[HSE03] Sn2S3Se, neutral Se-on-S antisite (site 1 of 3) in a sheet, 36-atom cell: theoretical widest gap near the Fermi level = 1.533 eV, theoretical gap between filled and empty levels = 1.533 eV
[HSE06] ZnCdTe2 in P3m1, No. 156, (11-20) surface plane, 6.6 Å thick layer: theoretical band gap = 2.7 eV
[rev-vdW-DF2] iron(II) sulfide in P4/nmm, No. 129: density of states within about 0.2 eV of the Fermi level = 0.528 states/eV per atom, mean Fermi velocity = 3.122 10⁵ m/s
[PBEsol] NbNiSi in F-43m, (110) surface, 7.9 Å film (remark: doubtful): density of states within about 0.2 eV of the Fermi level = 0.440 states/eV per atom
[PBE+D3(BJ)] CuSnO2 in P4mm, sheet, 3 layers (remark: doubtful): work function = 5.0 eV
[MACE-MPA-0 (machine-learned potential)] alpha-tin monoxide (remark: doubtful: it includes the strain energy of another functional's geometry): formation energy = -1.4 eV per atom; vs experimental value: formation enthalpy = -280.7 kJ/mol (298 K)
[LDA] GaInB2N4 in Pm, No. 6 (remark: doubtful: it includes the strain energy of another functional's geometry): formation energy = -0.5 eV per atom
[PBE+D3] Al2TeSe, Bi substituting for Se in a sheet, 1 in 12 (remark: doubtful): ionization energy = 5.2 eV
[r2SCAN] cubic cobalt hexafluorozirconate, Sc substitutional on Zr (Sc_Zr), on 1 of 4 sublattice sites (remark: doubtful: the cells may be in different spin or electronic states, so their differences needn't come from the stated change): density of states within about 0.4 eV of the Fermi level = 0.381 states/eV per atom
[PBE] Ga2TeSe, Sb substituting for Te in a sheet, under +0.5% of biaxial strain in its plane, 11.1% Sb (remark: doubtful): work function = 5.6 eV
[LDA] body-centered cubic ruthenium: volume = 14 Å³ per atom; vs experimental value: Ru (P63/mmc): volume = 13.57 Å³/atom (diffraction)
[PBE] silver(III) oxide in Fdd2, No. 43, (010) surface plane, 12.9 Å thick layer: surface energy = 1.0 J/m²